When the lithium copper antimonide Li2CuSb (space group F-43m) is calculated with PET-OMat-S (machine-learned potential), the mean phonon thermal conductivity κph at a temperature of 300 K is 2.668 W/m-K and the κl,avg (300 K, no isotope scattering) is 2.684 W/m-K. We ran PET-MAD-S 1.6 (machine-learned potential) on zinc-blende CdTe (space group F-43m) (at 2 GPa) and found that its mean phonon thermal conductivity κph at a temperature of 300 K is 4.487 W/m-K and its κl,avg (300 K, no isotope scattering) is 4.576 W/m-K. Experiment gives CdTe (F-43m) at ambient pressure a thermal conductivity of 7.5 W/(m K) (300 K).